{"formula": "Mn2SnSe3S", "sg": "Amm2", "xc": "r²SCAN", "energy relative to the most stable decomposition products [meV per atom]": 38}
{"formula": "orthorhombic Cu2CdSiSe4", "sg": "#31", "xc": "r2SCAN+rVV10", "volume [A^3/atom]": 22.1}
{"formula": "orthorhombic Rb2Hg3Se4", "sg": "#72", "xc": "PBE", "theoretical density [g/cm3]": 6.12, "energy relative to the most stable decomposition products [meV per atom]": -66, "cohesive energy (E_coh) [eV atom⁻¹]": 1.99}
{"formula": "cubic ordered Ta0.75Nb0.25", "sg": "#225", "xc": "r²SCAN", "formation energy per atom [eV atom⁻¹]": 0.00}
{"formula": "Cs2PdI3Br3", "sg": "P4/mmm", "xc": "HSE06", "computed band-gap energy [eV]": 0.47}
{"formula": "triclinic CuMnF6", "sg": "#2", "xc": "r²SCAN", "max. atomic moment [μB]": 2.43, "saturation magnetic polarisation Js [T]": 0.25, "energy gain of the FM state over the most stable alternative spin configuration [meV per magnetic atom]": -9}
{"formula": "InVWO7", "sg": "R3", "xc": "r²SCAN", "formation energy per atom [eV atom⁻¹]": -2.25}
{"formula": "trigonal BiAu3I6", "sg": "#149", "xc": "HSE06", "computed band-gap energy [eV]": 2.72}
{"formula": "orthorhombic NaMn3O6", "sg": "#63", "case": "element: Na", "xc": "r²SCAN", "energy above the convex hull with all sodium removed [meV per atom]": 79}
{"formula": "tetragonal Bi2NiCoO6", "sg": "#107", "xc": "r2SCAN+U", "theoretical density [g/cm3]": 8.35, "energy relative to the most stable decomposition products [meV per atom]": 129, "density of states at the Fermi level [per eV per atom]": 0.18}
{"formula": "D019 WIr3", "xc": "PBE", "formation energy per atom [eV atom⁻¹]": -0.35}
{"formula": "alpha-CsPbI3", "sg": "Pm-3m", "xc": "r²SCAN", "electronic contribution to the dielectric constant": 5.39}
{"formula": "rhombohedral LuOBr", "sg": "#166", "xc": "r²SCAN", "volume [A^3/atom]": 20.6, "expt.": "LuOBr (P4/nmm): volume 19.73 Å³/atom (293 K, diffraction)"}
{"formula": "tetragonal SrGeO4H2", "sg": "#122", "xc": "r²SCAN", "volume [A^3/atom]": 11.3}
{"formula": "tetragonal ThMn2Be2", "sg": "#139", "xc": "r²SCAN", "theoretical density [g/cm3]": 7.31, "energy relative to the most stable decomposition products [meV per atom]": 148, "cohesive energy (E_coh) [eV atom⁻¹]": 4.00, "density of states at the Fermi level [per eV per atom]": 0.89}
{"formula": "CoNi2Be5", "sg": "P4/mmm", "xc": "PBEsol, harmonic", "lowest Γ-point optical phonon frequency (PBEsol, negative if imaginary) [cm⁻¹]": 154, "PBEsol wavenumber of the highest mode at q = 0 with no LO-TO correction [cm⁻¹]": 594, "lowest cell-doubling zone-boundary phonon frequency from PBEsol (imaginary frequencies given as negative) [cm⁻¹]": 88, "most negative phonon frequency (PBEsol, 0 if no imaginary modes) [cm⁻¹]": 0, "highest phonon frequency calculated with PBEsol [cm⁻¹]": 602, "average phonon frequency (PBEsol) [cm⁻¹]": 385}